First-principles data

Compound  Space group  System  observed  Functional  Remark  Result
ReSTe  P-1  ultrathin sheet, layer count 2  -  HSE06+D3  -  EA 3.85 eV
TiPdAu2 (0 0 1)  Pmmn  d_slab = 9.9 Å  -  rev-vdW-DF2  -  average DOS within approximately ±0.2 eV of the Fermi level 0.872 states/eV per atom
strontium orthovanadate  R-3m  sodium atom occupying a vanadium lattice site, substituted fraction x = 1/4  -  DFT-r2SCAN  doubtful: two programs disagree under PBEsol  substitution energy E_sub 12.94 eV
Au5Ag6Sn  Immm  -  -  DFT-PBEsol  -  frequency of the lowest Γ-point optical mode (negative values denote imaginary frequencies) 55.66 1/cm
alpha-divanadium pentoxide (1 0 0)  Pmmn  d_slab = 3.5 Å  bulk V2O5 (Pmmn): smallest direct gap = 2.3 eV (powder, diffuse reflectance)  DFT-HSE06  -  theoretical direct gap Eg,dir 4.598 eV
RuCoRh  Pmm2  -  -  DFT-r2SCAN  -  average DOS within approximately ±0.4 eV of the Fermi level 1.131 states/eV per atom; DOS spin polarization near EF -14.35 %; highest spin moment of any atom 1.963 μ_B
Ca2CdBi2  Cmc21  (100) surface, 9.5 Å film  -  HISS  -  theoretical direct gap Eg,dir 0.795 eV
La2Ni2O5 (1 1 0)  P42/m  d_slab = 9.3 Å  -  DFT-HSE06  -  ionization energy 3.76 eV
LaY2In3Se6  C2/m  -  -  DFT-PBEsol  -  bulk modulus K 41 GPa
Sn2HgBi2 (1 0 0)  P-1  d_slab = 8.8 Å  -  DFT (LDA)  doubtful  average DOS within approximately ±0.2 eV of the Fermi level 0.463 states/eV per atom
Zn2Hg3SeTe4  C2  -  -  DFT-PBEsol  -  E_f -0.25 eV atom⁻¹
CoNi2Al4 (1 0 0)  C2/m  d_slab = 8.7 Å  -  SOGGA  -  workfunction 4.25 eV
FePd3Cu (1 1 0)  Cmcm  d_slab = 7.6 Å  -  EAM (force field)  -  surface energy per unit area 1.81 J/m2
L12 FePd3  Pm-3m  Bi substituting for Pd, 1 in 24  -  DFT-PBEsol  -  substitution energy E_sub 0.49 eV
Li2PtBr6  P-31m  ultrathin sheet, layer count 3  -  DFT (LDA)  -  ionization energy 7.08 eV
indium gallium zinc oxide  R3m  gold atom occupying a zinc lattice site, substituted fraction x = 1/4  -  r2SCAN+rVV10  -  substitution energy E_sub 5.21 eV